Simulation summary

compound; symmetry; case; measured; theory; remark; result
MgBeMn2Te4; Cm, monoclinic; -; -; PBEsol; -; magnetic moment 0.00 μ_B/atom
BaSi2; P6/mmm, hexagonal; -; BaSi2 (Pnma): formation enthalpy = -36.6 kcal/mol (298 K); SCAN; doubtful: it includes the strain energy of another functional's geometry; formation energy -0.34 eV atom⁻¹
tetragonal AgGaS2; -; -1.6% biaxial strain parallel to (100); -; MACE-MPA-0+D3(BJ) (machine-learned potential); -; "E(ε) − E(0) 1.553 meV per atom; half-trace of the in-plane stress tensor (compression negative) -0.746 GPa"
InScAl2N4; I-4m2; -; -; optB86b-vdW; -; electron effective mass m* 0.51 mₑ
TlCaF3; Pm-3m, cubic; -; -; HSE06; doubtful: two programs disagree under PBEsol; "crystallographic density D_x 5.528 g cm⁻³; average nearest-neighbor distance ⟨d_NN⟩ 2.431 angstrom; lattice constant a 4.491 angstrom; avg. NN distance at the Ca site (6 neighbors) 2.245 angstrom"
HfNiGa; P-62m, hexagonal; +1.5% biaxial strain parallel to (0001); -; PBEsol; -; "D(E) averaged from about 0.2 eV below to about 0.2 eV above E_F 0.358 states/eV per atom; E(ε) − E(0) 4.778 meV per atom; half-trace of the in-plane stress tensor (compression negative) 3.379 GPa"
ordered Cd0.25Hg0.25Zn0.5Te; Pm, monoclinic; -; -; HSE06; -; "calculated minimum direct band gap 1.259 eV; hole eff. mass (directional harmonic avg.) 0.213 mₑ"
RbTlSc2Se4; P-6m2, hexagonal; lattice parameters set to RbTlSc2S4 values; -; GAM; -; "elastic modulus C33 118.0 GPa; elastic modulus C44 36.56 GPa; Hill-averaged Poisson ratio 0.297; longitudinal wave velocity of the polycrystalline aggregate 4.271 km s⁻¹; polycrystalline transverse sound velocity 2.296 km s⁻¹; θ_D^el 261.8 K"
Co4CuIn3; P4/mmm; -; -; PET-OMat-S (machine-learned potential); -; formation energy 0.19 eV atom⁻¹
SeOH2; Pca2_1, orthorhombic; pressure: 4.5 GPa; -; RS-DDH; -; calculated minimum direct band gap 3.392 eV
TaMoW2; Fm-3m, cubic; -; -; r2SCAN; -; bulk modulus K 279 GPa
C22H14N2; P21/c; at 2 GPa; C22H14N2 (P21/c) at ambient pressure: volume = 9.59 Å³/atom (293 K, diffraction); BEEF-vdW; -; volume 9.0 A^3/atom
TaTe2; P-6m2, hexagonal; -; TaTe2 (C2/m): band gap = 0 eV (metallic, no gap); BEEF-vdW; -; calculated energy gap 0.00 eV
SiO2; Cc, monoclinic; -; a = 18.54, b = 4.99, c = 23.83 Å (X-ray diffraction, on the paper's own axes), density = 2.3 g/cm³ (tridymite); HSE06; -; "lattice constant a 5.100 angstrom; lattice constant b 8.778 angstrom; c lattice constant 8.396 angstrom; crystallographic density D_x 2.124 g cm⁻³; average nearest-neighbor distance ⟨d_NN⟩ 1.605 angstrom; lattice angle β of the conventional cell 91.18 deg"
Hf6SiGe5; C2, monoclinic; -; -; MS2; -; D(E) averaged from about 0.4 eV below to about 0.4 eV above E_F 0.334 states/eV per atom
tetragonal scheelite BiVO4; -; +0.8% biaxial strain parallel to (001); -; r²SCAN+SOC; -; "hole eff. mass (directional harmonic avg.) 1.143 mₑ; E(ε) − E(0) 1.112 meV per atom; half-trace of the in-plane stress tensor (compression negative) 1.732 GPa"
Zr3RuZn2; I4/mmm, tetragonal; I4/mmm ordering, 67% unlike pairs; -; SG4; doubtful: it includes the strain energy of another functional's geometry; formation energy -0.34 eV atom⁻¹
La4GePTe2; Imma, orthorhombic; Imma ordering, 46% unlike pairs; -; r2SCAN; -; formation energy -1.72 eV atom⁻¹
MnCoPtAl; F-43m; +0.5% biaxial strain in the (110) plane; -; PBEsol; -; "orbital magnetic moment of the most magnetic element 0.028 μB; E(ε) − E(0) 0.701 meV per atom; half-trace of the in-plane stress tensor (compression negative) 1.808 GPa"
RhCo3N; Pm-3m, cubic; -; -; r2SCAN; -; calculated energy gap 0.00 eV
MnIrNiAl; Pmmm, orthorhombic; -; -; PBEsol; -; volume 12.8 A^3/atom
W8Pt; I4/mmm; -; -; r2SCAN; -; "crystallographic density D_x 19.31 g cm⁻³; average nearest-neighbor distance ⟨d_NN⟩ 2.713 angstrom; lattice constant a 9.430 angstrom; c lattice constant 3.222 angstrom; avg. NN distance at the W site (14 neighbors) 2.925 angstrom"
Y6WS12; R-3, rhombohedral; -; -; r2SCAN; -; volume 23.3 A^3/atom
CaInSn; P6_3/mmc, hexagonal; pressure: 1.5 GPa; -; HSE06; -; volume 26.1 A^3/atom
KVCl6; F-43m, cubic; +2% [111] uniaxial strain; -; mTASK; doubtful: the differences between the cells may be largely numerical noise or rounding; calculated minimum direct band gap 1.632 eV
Ba2Pb4HfO8; I4/mmm, tetragonal; -; -; r2SCAN; -; volume 18.9 A^3/atom
Sc2Cu6Ge; C2/m, monoclinic; +3% [100] uniaxial strain, lateral dimensions fixed; -; r2SCAN; -; "D(E) averaged from about 0.2 eV below to about 0.2 eV above E_F 0.513 states/eV per atom; uniaxial tensile stress (negative in compression) 5.720 GPa"
NbV2Ge6; C222; -; -; SOGGA; -; D(E) averaged from about 0.2 eV below to about 0.2 eV above E_F 0.559 states/eV per atom
MoNb2C; Cmcm, orthorhombic; -; -; PBEsol; -; volume 13.7 A^3/atom
V2Pt3; Immm, orthorhombic; pressure: 1.5 GPa; -; MEAM (force field); -; volume 14.2 A^3/atom
ordered ZnSnAs1.5P0.5; C2, monoclinic; -; -; PET-OMat-S (machine-learned potential); -; "Voigt–Reuss–Hill shear modulus 30.81 GPa; Young's modulus E in the Hill approximation 77.82 GPa; Hill-averaged Poisson ratio 0.263; longitudinal wave velocity of the polycrystalline aggregate 4.345 km s⁻¹; polycrystalline transverse sound velocity 2.464 km s⁻¹; θ_D^el 277.0 K"
Cu2InSn; Pmc2_1, orthorhombic; -; -; r2SCAN; -; formation energy 0.05 eV atom⁻¹